DFT results

With HSE06, we obtain for Mg$_{3}$YTe$_{4}$ (Cmmm) ((001) in-plane biaxial strain of +3%) an electronic density of states near the Fermi level (within about 0.2 eV) of 0.277 states/eV per atom.
Calculations on ordered AlAs$_{0.25}$Sb$_{0.75}$ (I-42m) with r²SCAN yield a volume of 27.7 Å³ per atom.
Calculations on 6R-TaSe2 (R3m) with HSE06+D3(BJ) yield a volume of 20.2 Å³ per atom. Experiment gives TaSe2 (P63/mmc) a volume of 21.67 Å³/atom (diffraction).
Calculations on Ba$_{2}$IrO$_{4}$ (I4/mmm) ((001) in-plane biaxial strain of +1%) with r²SCAN yield a strain perpendicular to the (001) plane of -0.597 %.
With HISS, we obtain for CsTlTcFCl$_{5}$ (P4$_{2}$mc) (remark: doubtful: the cells may be in different spin or electronic states, so their differences needn't come from the stated change) an electronic density of states near the Fermi level (within about 0.4 eV) of 0.305 states/eV per atom.
Calculations on La$_{4}$SiGeBr$_{4}$ (P2/m) with r2SCAN+D3(BJ) yield a calculated energy gap of 0.58 eV.
Calculations on C$_{4}$H$_{10}$Se (P2$_{1}$) with optB88-vdW yield an average electron effective mass of 1.00 m_0.
Calculations on defect chalcopyrite CdAl$_{2}$S$_{4}$ with r²SCAN (remark: doubtful) yield a harmonic mean of the directional hole effective masses of 1.881 m_0.
With PBEsol+DMFT, we obtain for AlCo$_{2}$ (Fd-3m) a largest local d moment surviving at long times in the paramagnet of 0.432 μB, a maximum short-time (τ = 0) d-shell moment of 1.493 μB and a m*/m$_{band}$ of 1.718.
With r²SCAN, we obtain for Ga$_{4}$B$_{3}$As$_{7}$ (R3m) ((0001) in-plane biaxial strain of +1%) a strain energy of 2.275 meV per atom and an average in-plane normal stress (+ tensile, − compressive) of 1.915 GPa.
Calculations on Sr$_{2}$LaO$_{3}$F (P4/nmm) with PBEsol yield an average electron effective mass of 0.47 m_0.
With WC, we obtain for AgInSn (C2/m) (uniaxial strain ε = +2% along [001]) a calculated energy gap of 0.00 eV.
With PBEsol, we obtain for LiAlSiGeO$_{6}$ (P2) ((010) in-plane biaxial strain of +0.5%) a calculated E$_{g}$^dir of 4.457 eV.
Calculations on SiC (P-4m2) (-1% biaxial strain in the (001) plane) with MEAM (force field) yield a volume of 10.2 Å³ per atom. Experimentally, unstrained SiC (R3m) has a volume of 10.35 Å³/atom (diffraction).
With LAK, we obtain for Sc$_{3}$CoAg$_{2}$ (P4/mmm) a net spin moment of 0.07 μ_B/atom.
With r2SCAN+D3(BJ), we obtain for Ga$_{2}$O$_{3}$ (Pnma) a lattice constant a of 5.562 angstrom, a b of 2.916 angstrom, a length of lattice vector c of 13.95 angstrom, a ρ of 5.502 g/cc, an avg. NN distance r$_{NN}$ of 1.868 angstrom and a d$_{min}$(Ga–first shell) of 1.844 angstrom. Experiment gives Ga2O3 (corundum, R-3c) a density of 6.44 g/cm³ (calculated from unit cell).
With r²SCAN, we obtain for TeSe$_{3}$O$_{8}$ (C2) a volume of 14.3 Å³ per atom.
With rVV10, we obtain for C6H6N2O2Te (P-1) (-1% biaxial strain in the (001) plane) a harmonic mean of the directional hole effective masses of 2.139 m_0, a strain energy of 0.157 meV per atom and an average in-plane normal stress (+ tensile, − compressive) of -0.152 GPa.
With PBEsol, we obtain for TaRh2 (Pnma) a formation energy from the elements of -0.57 eV atom⁻¹.
Calculations on HgTiPt$_{6}$ (P4/mmm) with HSE06 yield an electronic density of states near the Fermi level (within about 0.2 eV) of 0.485 states/eV per atom.
With PBEsol, we obtain for HfCuGa$_{2}$ (Cmcm) a volume of 15.4 Å³ per atom.
Calculations on Cs$_{2}$PdCdBr$_{6}$ (I4/mmm) with PET-MAD-S 1.6 (machine-learned potential) yield a C$_{44}$ of 5.50 GPa, a ν (Hill average) of 0.258, a longitudinal sound speed in the polycrystalline material of 2.412 km s⁻¹, a S-wave velocity of the polycrystalline material of 1.378 km s⁻¹ and a Θ$_{D}$ (elastic) of 141.8 K.
With r²SCAN, we obtain for V$_{5}$S$_{8}$ (C2/m) ((100) in-plane biaxial strain of +0.5%) a net spin moment of 0.69 μ_B/atom.
With r²SCAN, we obtain for YUO4 (P4/mmm) (+0.8% biaxial strain in the (001) plane) (remark: doubtful) an electronic density of states near the Fermi level (within about 0.2 eV) of 0.182 states/eV per atom and a spin polarisation of the electronic states near the Fermi level of 99.99 %.